DFT results

Q: What does HSE12 give for C15 TiCo2 (space group Fd-3m, #227) ((110) plane strained biaxially by +3%)?
A: The calculated Eg is 0.00 eV.

Task: estimate the r2SCANh result for LiAlSe2O8 (space group C2/m).
Answer: calculated Eg 4.85 eV

Q: What does MS-B86bl give for Cs2MgPbTe4 (space group I-42m, #121)?
A: The calculated Eg is 0.83 eV.

Q: What does HSE06 give for Nb2PtPd (space group P4/mmm)?
A: The calculated Eg is 0.00 eV.

Task: estimate the HSE06 result for ZnIn2O4 (zinc indate) (space group Imma, #74).
Answer: calculated Eg 2.10 eV

Task: estimate the HSE12s result for PbRu2O6 (space group P-31m, #162).
Answer: calculated Eg 0.00 eV

Q: What does HSE06 give for BaRuIrAs2 (space group I-4m2, #119)?
A: The calculated Eg is 0.00 eV.

Task: estimate the HSE06 result for ordered Si0.5Ge0.125Sn0.375 (space group Pmm2, #25) (at 1 GPa).
Answer: calculated Eg 0.37 eV

Task: estimate the RS-DDH result for ordered Al1.5In0.5S2Se (space group Cm, #8).
Answer: calculated Eg 3.77 eV

Task: estimate the HISS result for ordered Sc0.2In0.6Ga0.2N (space group R3m, #160) ((0001) plane strained biaxially by -2.25%).
Answer: calculated Eg 2.23 eV

Q: What does HSE06 give for Rh3Al (space group Pm-3m, #221)?
A: The calculated Eg is 0.00 eV.

Q: What does HSE06 give for ordered Mg0.25Zn0.75S (space group P-43m, #215)?
A: The calculated Eg is 3.59 eV.
In the lab, Mg0.25Zn0.75S (alloy, P63mc) shows a band gap of 3.95 eV (film, 300 K, optical transmission).

Q: What does GW (G0W0 from PBEsol) give for HfPbGe2O8 (space group Pmmm, #47) (fixed HfSnGe2O8 cell)?
A: The calculated Eg is 2.14 eV.

Q: What does r²SCAN give for AlP (space group P42/mnm) (+1.5% uniaxial strain along [001])?
A: The calculated Eg is 1.94 eV.
Measurements on unstrained AlP (zincblende, F-43m) find a band gap of 2.52 eV (300 K, indirect).

Task: estimate the HISS+SOC result for Co2RhAl3 (space group Cmmm, #65) (fixed Ru2RhAl3 cell).
Answer: calculated Eg 0.00 eV

Q: What does HSEsol+SOC give for W2TiC2Si (space group Cm, #8)?
A: The calculated Eg is 0.00 eV.

Q: What does HISS give for Ag2GaSn (space group P4/mmm)?
A: The calculated Eg is 0.00 eV.

Task: estimate the HSE06 result for Ag2CdGeS2Te2 (space group Fmm2, #42).
Answer: calculated Eg 0.51 eV

Task: estimate the HSE12s result for B4N2AsP (space group Pm, #6) (at 4.5 GPa) (remark: doubtful).
Answer: calculated Eg 0.39 eV

Task: estimate the r2SCAN+D3(BJ)-ATM result for ordered In0.25Al0.75P0.5As0.5 (space group R3m, #160) ((0001) plane strained biaxially by -1%).
Answer: calculated Eg 1.55 eV

Q: What does HISS+SOC give for AgCuAl2Te4 (space group I-4, #82)?
A: The calculated Eg is 2.25 eV.

Q: What does LDA give for IrAsTe (space group Pmn2_1, #31) ((100) plane strained biaxially by -1%) (remark: doubtful: the gap is so narrow that the bands may be crossed or inverted)?
A: The calculated Eg is 0.09 eV.

Q: What does HSE06 give for SnPtO4 (space group Cmmm)?
A: The calculated Eg is 1.41 eV.

Task: estimate the DD-RSH-CAM result for Au2ZnSiS2Se2 (space group C2, #5).
Answer: calculated Eg 1.72 eV

Q: What does RS-DDH give for SrLaZnNbO6 (space group P1, #1)?
A: The calculated Eg is 5.34 eV.

Q: What does LDA give for Rb2Cd2SnTe4 (space group C2/m) (on the lattice of Cs2Cd2SnTe4)?
A: The calculated Eg is 0.86 eV.

Task: estimate the HLE16 result for ordered RbInSi0.5Ge1.5O6 (space group P1, #1).
Answer: calculated Eg 3.35 eV

Q: What does HSE06 give for Mg2LaNbO6 (space group R3, #146)?
A: The calculated Eg is 5.19 eV.

Q: What does PBEsol give for ordered Sn0.5Ge0.5Te (space group P4/mmm, #123)?
A: The calculated Eg is 0.00 eV.

Q: What does HSE06 give for Ni3Pd (space group I4/mmm, #139)?
A: The calculated Eg is 0.00 eV.

Task: estimate the rSCAN result for ordered Ga0.5In0.5Bi (space group R3m, #160).
Answer: calculated Eg 0.00 eV

Task: estimate the evGW0@r2SCAN result for sanmartinite (zinc tungsten oxide) (+2.4% uniaxial strain parallel to [001]).
Answer: calculated Eg 4.92 eV